We ran DFT (r2SCAN) on the Zn-Au-Sn compound ZnAu₂Sn in Pm and found that its heat of formation is -0.1 eV per atom.

We ran DFT-PBEsol on Be3ZnS3Se in P3m1 and found that its heat of formation is -0.9 eV per atom.

When ordered In₀.₂₅Ga₀.₂₅Al₀.₅Sb in I-4 is calculated with PET-OMat-S (machine-learned potential), the heat of formation is -0.1 eV per atom.

When ordered Zn₁.₅Cd₀.₅BiPN₄ in P1 is calculated with hybrid DFT (HSE06), the heat of formation is 0.0 eV per atom.

When the Rb-Sr-Mg compound RbSrMg₄ in F-43m is calculated with hybrid DFT (HSE06) (remark: doubtful: it includes the strain energy of another functional's geometry), the heat of formation is 0.1 eV per atom.

We ran MS2 on TaZr2TiN4 in Pmm2 and found that its heat of formation is -1.6 eV per atom.

We ran SevenNet-0 (machine-learned potential) on Ti6N2O in P-31m and found that its heat of formation is -1.5 eV per atom.

When Cs₂TiBr₄Cl₂ in I4/mmm is calculated with optB88-vdW, the heat of formation is -2.0 eV per atom.

We ran SevenNet-l3i5 (machine-learned potential) on Rb2PtSe2 in Immm and found that its heat of formation is -0.9 eV per atom.

We ran DFT (r2SCAN) on SrGe4O9 in C2 and found that its heat of formation is -2.1 eV per atom.

We ran SevenNet-0 (machine-learned potential) on ScRuGe (scandium ruthenium germanide) in P-62m and found that its heat of formation is -0.8 eV per atom.

When Ga2SbTe2Se2 in Cm is calculated with hybrid DFT (HSE06), the heat of formation is -0.3 eV per atom.

We ran RPA@r2SCAN on the Sr-Ag-Al compound SrAg₂Al₃ in P6/mmm and found that its heat of formation is -0.3 eV per atom.

When NbNi2Si2 in I4/mmm is calculated with BLYP, the heat of formation is -0.4 eV per atom.

When MnBi₂O₆ (manganese bismuth oxide) in P-31m is calculated with hybrid DFT (HSE06) (remark: not the ground state; doubtful), the heat of formation is -0.9 eV per atom.

When BeZnS2 in Pmn21 is calculated with DFT (r2SCAN), the heat of formation is -1.1 eV per atom.

When InBiTa2O8 in P-1 is calculated with WC (remark: doubtful: it includes the strain energy of another functional's geometry), the heat of formation is -2.4 eV per atom.

We ran DFT-PBEsol on Ti₂TaMoSi₄ (titanium tantalum molybdenum silicide) in Pmm2 and found that its heat of formation is -0.4 eV per atom.

When CuInS2 in Pmn21 is calculated with PET-OMAD-S (machine-learned potential), the heat of formation is -0.5 eV per atom. In the lab, CuInS2 (I-42d) shows a formation enthalpy of -222 kJ/mol (give or take 0.034, from 902 to 1,110 K, by Knudsen-cell mass spectrometry).

We ran DFT (r2SCAN) on CdMg4S2Se3 in R3m and found that its heat of formation is -1.4 eV per atom.

When the Y-Hf-Cu compound YHfCu in P4/nmm is calculated with hybrid DFT (HSE06), the heat of formation is -0.1 eV per atom.

When Cs₂PbZn₂S₄ (cesium lead zinc sulfide) in C2/m is calculated with BLYP (remark: doubtful: it includes the strain energy of another functional's geometry), the heat of formation is -0.9 eV per atom.

We ran vdW-DF3-opt1 on Ba₂AuAs (barium gold arsenide) in R-3m (remark: doubtful: it includes the strain energy of another functional's geometry) and found that its heat of formation is -1.0 eV per atom.

We ran DFT-PBEsol on CsRbAgSb in P21/m and found that its heat of formation is -0.4 eV per atom.

We ran r2SCAN+D3(BJ) on Ag2HgSiTe4 in Pmn21 (remark: doubtful: it includes the strain energy of another functional's geometry) and found that its heat of formation is -0.1 eV per atom.

We ran DFT (LDA) on SrCaF4 in P4/mmm and found that its heat of formation is -4.2 eV per atom.

We ran DFT-PBEsol on WTi₅C₆ (tungsten titanium carbide) in P-6m2 and found that its heat of formation is -0.2 eV per atom.

When the V-Ir compound V₃Ir₅ in Amm2 is calculated with DFT (LDA) (remark: doubtful: it includes the strain energy of another functional's geometry), the heat of formation is -0.5 eV per atom.

When B2Al4N3As3 in P3m1 is calculated with DFT-PBEsol, the heat of formation is -0.3 eV per atom.

We ran DFT (r2SCAN) on MgCd₂PbSSe₃ in Pm and found that its heat of formation is -0.9 eV per atom.

When the Sc-Ti-Au compound ScTiAu₂ in P4/mmm is calculated with DFT-PBEsol, the heat of formation is -0.6 eV per atom.

We ran SevenNet-0 (machine-learned potential) on the V-Mn-Zn-Cd compound V₃Mn₆Zn₂Cd in Cmmm (remark: doubtful: it relaxed to a cell whose proportions differ from the given one's by over 8%) and found that its heat of formation is 0.0 eV per atom.